rhombohedral Zn3Mg2SSe4 in R3m, #160; TASK; harmonic mean of the directional hole effective masses 0.519 m_e
monoclinic HgNa2SiS3Se in Cm, #8; HSE06; theoretical band gap 2.06 eV
rock-salt ScSe in Fm-3m, -1% biaxial strain in the (001) plane; LDA; lowest zone-centre optic mode frequency (negative when imaginary) 251.5 1/cm
tetragonal CuGdOSe in P4/nmm, #129, uniaxially strained by +0.75% along [100]; r²SCAN; lowest zone-centre optic mode frequency (negative when imaginary) 53.78 1/cm
orthorhombic GaInNAs in Pmc21, #26; PET-OMat-S (machine-learned potential); atomic volume 19.4 Å³ per atom
rhombohedral PbAlP in R3m, #160; PBEsol; formation energy from the elements -0.16 eV per atom
monoclinic Zn2MgSrGe2 in C2/m, #12; LDA; density of states N(E) averaged over approximately EF ± 0.4 eV 0.181 states/eV per atom
tetragonal Zn4Hg3S7 in I-4m2, #119; PET-OMAD-S (machine-learned potential); atomic volume 21.6 Å³ per atom
trigonal TiHf2Se3Te3 in P3m1, #156; rev-vdW-DF2; atomic volume 27.0 Å³ per atom
Rb2AgRhH6 in P-3m1; HSE12s; theoretical band gap 3.44 eV
hexagonal GaV4AgC2 in P-6m2, #187; r2SCAN+SOC; atomic volume 12.1 Å³ per atom
orthorhombic copper germanate, +0.5% (001) biaxial strain; HSE03 (remark: not the ground state); theoretical band gap 3.07 eV [experiment: unstrained CuGeO3 (orthorhombic chain germanate, Pmma): band gap = 3.5 eV (optical absorption)]
tetragonal YLiS2 in I41/amd, #141, +1.6% (001) biaxial strain; PBEsol; strain energy 5.354 meV atom⁻¹; average in-plane stress (σxx + σyy)/2 (tensile > 0) 2.601 GPa
Nb2Zr2C3 in R3m; PET-OMAD-S (machine-learned potential); lowest zone-centre optic mode frequency (negative when imaginary) 89.42 1/cm
orthorhombic Ga4InAs2Sb3 in Imm2, #44, -1% (001) biaxial strain; HISS; theoretical band gap 0.87 eV
tetragonal Pt5ScP in P4/mmm, #123; HSE06; elastic stiffness c33 384.4 GPa; elastic stiffness c44 53.05 GPa; polycrystalline Poisson's ratio ν (Hill average) 0.348; longitudinal sound velocity vl (polycrystalline) 4.537 km/s; aggregate shear-wave velocity VS 2.189 km/s; Debye characteristic temperature from elastic data 294.4 K